First-principles data

r²SCAN predicts that Fe4 Ge3 Ni4 O16 in Pm has a volume per atom of 10.3 A^3/atom.
r²SCAN predicts that Cu2MoO4 in I41/amd has a volume per atom of 77.5 A^3/atom.
r²SCAN predicts that Hf1 Ir6 Mn6 in Cmmm has a volume per atom of 14.5 A^3/atom.
r²SCAN+U gives chromium(II) fluoride (CrF₂) in P4₂/mmc a volume per atom of 51.3 A^3/atom. When CrF2 (P21/c) is measured, the volume is 12.96 Å³/atom (diffraction).
r²SCAN predicts that ruthenium tetraphosphide (RuP₄) in P1̄ has a volume per atom of 15.7 A^3/atom.
r²SCAN gives B4 Ru2 Ta1 V3 in Amm2 (spin polarisation off) a volume per atom of 10.4 A^3/atom.
r²SCAN gives In3 Li1 Yb2 in P6̄m2 a volume per atom of 25.3 A^3/atom.
GGA-PBE gives O11 Ta6 Ti2 in P3̄m1 a volume per atom of 12.5 A^3/atom.